Calculated properties

Q: What does DFT-PBEsol give for GaNb2Sb3 [P-4m2]?
A: The cell volume per atom is 19.9 Å3/atom.

Task: estimate the DFT-r2SCAN result for PtK2I4 [P4/mmm].
Answer: cell volume per atom 42.6 Å3/atom

Task: estimate the DFT-r2SCAN result for Pt6CaKB2 [P6/mmm].
Answer: cell volume per atom 15.5 Å3/atom

Task: estimate the DFT-HSE06 result for Zn2BaN2 [I4/mcm].
Answer: cell volume per atom 17.5 Å3/atom

Q: What does r2SCAN+rVV10 give for In2(CH3)4(B12H12) [C2/m]?
A: The cell volume per atom is 8.8 Å3/atom.

Q: What does DFT-r2SCAN give for MgH [P-3m1]?
A: The cell volume per atom is 12.4 Å3/atom.

Task: estimate the DFT-r2SCAN result for SrH3F5 [Cmce].
Answer: cell volume per atom 10.9 Å3/atom

Q: What does r2SCAN+rVV10 give for K3AuSO4 [P-43m]?
A: The cell volume per atom is 21.9 Å3/atom.

Q: What does DFT-r2SCAN give for PbNi2Sc [Fm-3m]?
A: The cell volume per atom is 15.7 Å3/atom.

Task: estimate the r2SCAN+D4 result for LiSi2As3 [Cc].
Answer: cell volume per atom 21.1 Å3/atom

Task: estimate the DFT-r2SCAN result for Ni3Ta2Se8 [Pbam].
Answer: cell volume per atom 21.6 Å3/atom

Q: What does DFT-r2SCAN give for Rh3Ca4LiH12 [Im-3m]?
A: The cell volume per atom is 9.8 Å3/atom.

Q: What does DFT-r2SCAN give for Mg4Li2S5 [P-3m1]?
A: The cell volume per atom is 16.9 Å3/atom.

Q: What does r2SCAN+rVV10 give for TiHfCCl2 [P-3m1]?
A: The cell volume per atom is 16.6 Å3/atom.

Task: estimate the DFT-r2SCAN result for Tl2Au [I4/mcm].
Answer: cell volume per atom 25.6 Å3/atom
In experiments on it, the volume is 24.60 Å³/atom (diffraction).

Q: What does r2SCAN+U give for LiNbO3-type NiPbO3?
A: The cell volume per atom is 11.8 Å3/atom.

Q: What does r2SCAN+rVV10 give for AuNa3S2 [R-3c]?
A: The cell volume per atom is 22.7 Å3/atom.
In the lab, it shows a volume of 23.31 Å³/atom (diffraction).

Task: estimate the DFT-HSE06 result for W7Hg3As2S12 [P1].
Answer: cell volume per atom 28.2 Å3/atom

Q: What does r2SCAN+rVV10 give for InTl3Cl4 [P4mm]?
A: The cell volume per atom is 27.6 Å3/atom.

Task: estimate the DFT-r2SCAN result for Pd3Ga [I4/mcm].
Answer: cell volume per atom 14.7 Å3/atom

Task: estimate the DFT-r2SCAN result for NiSi5P3 [F222].
Answer: cell volume per atom 18.2 Å3/atom

Task: estimate the DFT-r2SCAN result for MgAgAs-type SnAuLu.
Answer: cell volume per atom 24.1 Å3/atom
Experiment gives SnAuLu (F-43m) a volume of 23.58 Å³/atom (diffraction).

Q: What does DFT-r2SCAN give for Ga2O3 [Cc]?
A: The cell volume per atom is 13.5 Å3/atom.
Experimentally, Ga2O3 (C2/m) has a volume of 10.44 Å³/atom (273 K, diffraction).

Task: estimate the DFT-r2SCAN result for Li3S2 [P-3m1].
Answer: cell volume per atom 16.8 Å3/atom